Computed values

monoclinic Sn₃MoVTe₁₀ (space group Cm) by r²SCAN => magnetic moment 0.22 μB per atom
Cs2AgBiCl6 (space group I4/m) by GGA-PBEsol (remark: without LO-TO splitting) => highest phonon wavenumber at q = 0 (without LO–TO splitting) 271 cm-1 [experiment: Cs2AgBiCl6 (Fm-3m): highest zone-centre phonon 282 cm⁻¹ (powder, Raman)]
(110) tetragonal NiRhMg₄ surface (space group P4/mmm), 4.4 Å film by TM => D(E) averaged from about 0.2 eV below to about 0.2 eV above EF 0.650 states/eV per atom
(100) tetragonal PdYBC surface (space group P4/nmm), 5.6 Å film by r²SCAN => average nearest-neighbor distance 1.879 angstrom, slab thickness between the outermost nuclei 3.854 angstrom, minimum atomic pair distance r_min 1.431 angstrom
tetragonal K₂Ca₂SbBi (space group P4mm), neutral Sb on the Bi site, 24-atom cell, from the pure elements by MACE-MPA-0 (machine-learned potential) => formation energy -0.30 eV
16H polytype of CdI₂ (space group P6₃mc), two-dimensional (2D) nanosheet, 1 layer by r2SCAN+rVV10 => E_vac − E_VBM 6.68 eV
(110) orthorhombic Cr₃CN surface (space group Cmcm), 10.5 Å film by r²SCAN => work function φ 4.15 eV
(010) orthorhombic TlI₃ surface (space group Pnma), 12.4 Å film by r²SCAN => E_vac − E_VBM 6.27 eV
orthorhombic CdBa₂Te₃ (space group Pnma), neutral missing Te atom (site 3 of 3), 48-atom cell, from the pure elements by MACE-MPA-0 (machine-learned potential) => formation energy 2.19 eV
Ca2IrGaO6 (space group C2/m) by GGA-PBEsol => calculated VBM–CBM gap 0.00 eV
monoclinic Ni₅Ir₃Si₈ (space group Cm), neutral missing Ir atom (6-fold site), 32-atom cell, from the pure elements by TM (remark: doubtful: it includes the strain energy of another functional's geometry) => formation energy 2.70 eV
orthorhombic SnSr₂O₄ (space group Cmce), Te on the Sn site, 1 in 4 by HSE06 => calculated maximum bandgap in the neighbourhood of the Fermi energy 3.190 eV, calculated energy gap between occupied and unoccupied states 3.190 eV [experiment: undoped SnSr2O4 (Cmce): optical gap 4.6 eV (roughly, at an unstated temperature, by optical absorption)]
Nb3Rh (space group P4/mmm), Ti substituting for Nb (next to 8 Nb), 1 in 24 by r²SCAN => substitution energy 0.07 eV
tetragonal CoRuSc₆ (space group I4/mmm), neutral missing Sc atom (4-fold site), 32-atom cell by HISS => D(E) averaged from about 0.4 eV below to about 0.4 eV above EF 0.434 states/eV per atom, electron spin polarization in an energy window around EF 61.97 %, maximum spin magnetic moment on a single atom 1.636 μ_B
chalcopyrite CuInS2 (space group I-42d), V substituting for In, 1 in 8 by PET-OMat-S (machine-learned potential) => substitution energy 0.03 eV
SC16 GaAs, Mo on the Ga site, 1 in 16 by AM05 (remark: doubtful: the moment doesn't fit the electron count, so bands are partly filled on this k-mesh) => total spin moment per cell 1.116 μ_B, maximum spin magnetic moment on a single atom 0.987 μ_B
(112̄0) rhombohedral ZrKTe₂ surface (space group R3m), 4.1 Å film by MACE-MPA-0 (machine-learned potential) (remark: doubtful: the cell's symmetry or starting geometry may have kept it from a lower structure) => surface energy σ 0.27 J m⁻²
monoclinic AgSr₂Ge₂ (space group C2/m), neutral Ge self-interstitial, 30-atom cell by HSE06 => D(E) averaged from about 0.4 eV below to about 0.4 eV above EF 0.264 states/eV per atom
hexagonal CuSrGe (space group P6̄m2), neutral interstitial He, 24-atom cell, from the pure elements by r²SCAN => formation energy 0.89 eV
Si (space group P21/m), (010) surface, 9.6 Å film, hydrogen-capped by r²SCAN (remark: doubtful: the cell isn't fully relaxed) => E_vac − E_VBM 5.11 eV
monoclinic Zn₂CdO₃ (space group P2₁) by GW (G₀W₀@PBEsol) => calculated maximum bandgap in the neighbourhood of the Fermi energy 0.976 eV, calculated energy gap between occupied and unoccupied states 0.976 eV
tetragonal CuPt₄Nb₅ (space group P4/mmm), neutral Nb on the Pt site (site 1 of 2), 40-atom cell by GGA-PBEsol => D(E) averaged from about 0.4 eV below to about 0.4 eV above EF 0.790 states/eV per atom
orthorhombic ZrCaN₂ (space group Imma) by optB86b-vdW => calculated VBM–CBM gap 0.00 eV
Pt4PdCu7 (space group P-3m1), Cd substituting for Cu (site 1 of 4), 14.3% Cd by r²SCAN => D(E) averaged from about 0.4 eV below to about 0.4 eV above EF 0.434 states/eV per atom
monoclinic ReZrSe₄ (space group C2/m), two-dimensional (2D) nanosheet, 1 layer by r2SCAN+rVV10 (remark: doubtful: the cells may differ in a second way, such as a distortion that only some of them made, so their differences needn't come from the stated change) => cleavage energy Ecl 0.37 J m⁻²
trigonal PtHfS₂Se₂ (space group P3m1) by DSH+SOC => calculated maximum bandgap in the neighbourhood of the Fermi energy 0.910 eV, calculated energy gap between occupied and unoccupied states 0.910 eV
tetragonal AlAuTi (space group I4mm), Pb on the Al site, 1 in 9 by OFR2 (remark: doubtful: it includes the strain energy of another functional's geometry) => substitution energy 1.76 eV
orthorhombic WHfSi (space group Pnma), K on the Hf site, 1 in 8 by r2SCAN+SOC (remark: doubtful: it includes the strain energy of another functional's geometry) => substitution energy 5.71 eV
(010) triclinic Ti₂V₂O₇ surface (space group P1̄), 15.0 Å film by HSE06 => magnetic moment 0.36 μB per atom
hexagonal Al₅Ba₅Si (space group P6̄m2) by HSE06 (remark: doubtful) => D(E) averaged from about 0.4 eV below to about 0.4 eV above EF 0.308 states/eV per atom
(100) tetragonal RhIrLaAs₂ surface (space group P4/nmm), 8.6 Å film by rev-vdW-DF2 (remark: doubtful: it includes the strain energy of another functional's geometry) => surface energy σ 1.22 J m⁻²
TiZnIn2 (space group P4/mmm) by r2SCAN+rVV10 => formation energy per atom -0.20 eV per atom